## TiSiC2 [P-4m2]
DFT-PBE results
average electron effective mass: 0.50 m_0

## berndtite (tin(IV) sulfide) [#164], -1% (0001) biaxial strain
PBE+D3 results
average electron effective mass: 0.42 m_0

## cubic perovskite CsHgF₃
DFT-PBEsol results
average electron effective mass: 0.31 m_0

## α-cristobalite silicon dioxide
DFT-r2SCAN results
average electron effective mass: 0.53 m_0
observed: SiO2 (amorphous): electron mass 0.5 m_e (film, tunnelling effective mass, thermally grown thin oxide, Fowler-Nordheim tunnelling)

## CdInGaTe₄ [#82]
DFT (LDA) results
average electron effective mass: 0.08 m_0

## ordered Ga₀.₂₅Al₀.₇₅N [#121], (100) plane strained biaxially by -4.5%, remaining dimensions unchanged
DFT-PBEsol results
remark: doubtful
average electron effective mass: 0.38 m_0

## InGaN2 [P-4m2]
PW91+SOC results
average electron effective mass: 0.06 m_0

## fluorite cerium dioxide
DFT-r2SCAN results
remark: doubtful
average electron effective mass: 3.27 m_0

## K2PtBr4 [P4/mmm]
DFT-r2SCAN results
average electron effective mass: 0.72 m_0

## CaZn2As2 [P-3m1]
DFT-PBEsol results
average electron effective mass: 0.20 m_0

## monoclinic ZrO2 [P21/c]
DFT (LDA) results
average electron effective mass: 1.39 m_0

## ordered Mg₀.₅Zn₀.₅Se [#156], -1% (0001) biaxial strain
revTPSS results
average electron effective mass: 0.15 m_0

## Cd₂BeSe₃ [#119]
mBJ results
average electron effective mass: 0.20 m_0

## wurtzite zinc sulphide, -3% (112̄0) biaxial strain
DFT-r2SCAN results
average electron effective mass: 0.21 m_0
observed: unstrained ZnS (P63mc): electron mass 0.28 m_e (experimental value quoted from Madelung's 1992 compilation)

## Cd₂HgSe₃ [#119]
mBJ results
average electron effective mass: 0.13 m_0

## α-boron [#166], -1% (0001) biaxial strain
optB86b-vdW results
remark: doubtful
average electron effective mass: 1.01 m_0
observed: unstrained B (β-rhombohedral, R-3m): electron mass 4.5 m_e

## antifluorite lithium sulphide [#225]
DFT-PBEsol results
average electron effective mass: 0.39 m_0

## BeZnS₂ [#156], uniaxial strain ε = +2% along [0001]
DFT-r2SCAN results
average electron effective mass: 0.49 m_0

## w-BN [P63mc], at 2.5 GPa
DFT-PBE results
average electron effective mass: 0.41 m_0

## ordered PbS₀.₅Se₀.₅ [#156]
DFT-r2SCAN results
average electron effective mass: 0.21 m_0

## cubic lithium antimonide
DFT (LDA) results
average electron effective mass: 0.37 m_0

## B1 strontium sulphide, uniaxial strain ε = -0.5% along [001]
DFT-PBEsol results
remark: doubtful
average electron effective mass: 0.40 m_0

## wurtzite ZnO [P63mc], +2.25% biaxial strain in the (0001) plane
DFT-r2SCAN results
average electron effective mass: 0.19 m_0
observed: unstrained ZnO (P63mc): electron mass 0.3 m_e

## SnSiO4 [I-4], on the lattice of GeSiO4
DFT-PBEsol results
average electron effective mass: 0.53 m_0

## 3C-silicon carbide, ε = +2.4% along [110], all other strain components zero
rSCAN results
remark: doubtful: differences from other cells or methods may come from unequal k-meshes, smearings or other settings
average electron effective mass: 0.30 m_0
observed: unstrained SiC (3C, F-43m): electron mass 0.32 m_e (conductivity)

## ZnSiN₂ (zinc silicon nitride) [#156], +2% (101̄0) biaxial strain
DFT (LDA) results
average electron effective mass: 0.23 m_0

## Ca2PI [R-3m], -1.6% biaxial strain in the (11-20) plane
mBJ results
remark: doubtful
average electron effective mass: 0.49 m_0

## NaTaN2 [R-3m]
DFT (LDA) results
average electron effective mass: 0.58 m_0

## wurtzite beryllium telluride
LDA (VWN) results
remark: doubtful
average electron effective mass: 0.36 m_0

## Na₂HgO₂ [#139]
DFT-PBE results
average electron effective mass: 0.53 m_0

## KMgH₃ (potassium magnesium hydride) [#221]
DFT-PBE results
average electron effective mass: 0.36 m_0

## rock-salt BaSe [Fm-3m]
TASK results
average electron effective mass: 0.41 m_0